Q: What does SevenNet-l3i5 (machine-learned potential) give for orthorhombic SrSnO₃ (strontium tin oxide) (space group Imma, No. 74)?
A: The heat of formation is -2.21 eV per atom.

Q: What does r2SCAN+rVV10 give for the (001) surface of AlN (space group Fm-3m) (14.2 Å film)?
A: The E_surf is 1.82 J/m2.

Task: estimate the PBEsol result for Ta4NbC5 (space group R-3m).
Answer: cell length a 3.143 angstrom and c 38.49 angstrom

Q: What does r2SCAN give for α-titanium(II) oxide(010) (space group C2/m, No. 12) (t_film = 4.1 Å)?
A: The work function φ is 2.62 eV.
In experiments on TiO (phase not stated), the work function is 4.7 eV (photoemission spectroscopy).

Q: What does PBE give for antifluorite dimagnesium stannide (remark: doubtful)?
A: The density of states N(E) averaged over approximately E_F ± 0.2 eV is 0.085 states/eV per atom.

Q: What does r2SCAN give for an isolated sheet of 2H-tungsten(IV) sulfide (space group P6₃/mmc, No. 194) (1L) (remark: doubtful: it includes the strain energy of another functional's geometry)?
A: The heat of formation is -0.89 eV per atom.

Task: estimate the PBE0@PBE result for an isolated sheet of monoclinic Hf₂ZrSe₆ (hafnium zirconium selenide) (space group C2/m, No. 12) (3-layer slab).
Answer: calculated lowest direct bandgap 1.974 eV

Q: What does revPBE+D3(BJ) give for double perovskite Cs2AgSbCl6 (space group Fm-3m)?
A: The volume per atom is 31.4 A^3/atom.
When it is measured, the volume is 30.32 Å³/atom (213 K, diffraction).

Q: What does PBEsol give for a (111)-oriented film of Ag (metallic silver) (thickness ≈ 7 Å, Fe substituted for the outermost Ag)?
A: The maximum site-projected spin moment is 3.165 μ_B.

Task: estimate the r2SCAN result for hexagonal ThIrCd intermetallic (space group P6̄2m, No. 189).
Answer: calculated bandgap 0.00 eV

Task: estimate the r2SCAN result for Ga substituting for Sn (site 3 of 4) in Au3Cu5Sn8 (space group P2/m) (12.5% Ga).
Answer: average of the 6 shortest interatomic distances from the doping site 2.695 angstrom and ΔV/V (per-atom volumes) -2.287 %

Task: estimate the PET-OMAD-S (machine-learned potential) result for the (112̄0) surface plane of hexagonal TiNb₄AlC₂ (titanium niobium aluminum carbide) (space group P6̄m2, No. 187) (t_film = 6.1 Å).
Answer: E_surf 2.65 J/m2

Task: estimate the LDA+U result for trigonal SnGeTi₂O₈ (space group P3, No. 143) (remark: doubtful: the cell and its end members may not have kept one structure).
Answer: mixing energy relative to GeTiO₄ and SnTiO₄ in the P312 structure 0.376 meV atom⁻¹

Task: estimate the PBEsol+D3(BJ) result for rhombohedral PbSiC₂(112̄0) (space group R3m, No. 160) (t_film = 5.1 Å).
Answer: work function φ 4.79 eV

Q: What does PBE give for Nb incorporated on the Zr sublattice (Nb(Zr)) (site 1 of 2) in monoclinic HfZr₂GeO₈ (space group Pm, No. 6) (site fraction 1/4) (remark: doubtful: it includes the strain energy of another functional's geometry)?
A: The energy of substitution is 3.16 eV.

Q: What does PBEsol give for the (110) surface of Nb2Cr2CN (space group P4mm) (6.4 Å film) (remark: doubtful)?
A: The density of states N(E) averaged over approximately E_F ± 0.2 eV is 0.645 states/eV per atom.